compound, symmetry, case, method, volume per atom [Å³ per atom], measured
monoclinic Pb2P2O7, "P21/c, no. 14", -, MACE-MPA-0 (machine-learned potential), 17.0, Pb2P2O7 (P-1): volume 13.86 Å³/atom (diffraction)
rhombohedral BaTiO3, R3m, +0.8% biaxial strain in the (0001) plane, PET-MAD-S 1.6 (machine-learned potential), 13.2, unstrained BaTiO3 (R3m): volume 12.83 Å³/atom (diffraction)
rhombohedral Li2Ca4AgCd, "R-3m, no. 166", -, PET-MAD-S 1.6 (machine-learned potential), 27.6, -
stannite Cu2CdGeSe4, "I-42m, no. 121", "(001) biaxial strain, ε = -3.6%", DFT (PBEsol), 22.0, -
tetragonal FeZnTe2, "P-4m2, no. 115", uniaxial [110] strain of +1.2%, rev-vdW-DF2, 25.0, -
monoclinic HfTi3Si4, "P21/m, no. 11", "P21/m site ordering, fraction of unlike pairs = 30%", DFT (PBE), 15.5, -
tetragonal Sr2PbSnF8, "P4mm, no. 99", -, PBE+D3(BJ), 16.3, -
cubic BaHg3, "Pm-3m, no. 221", -, PET-OMAD-S (machine-learned potential), 29.4, -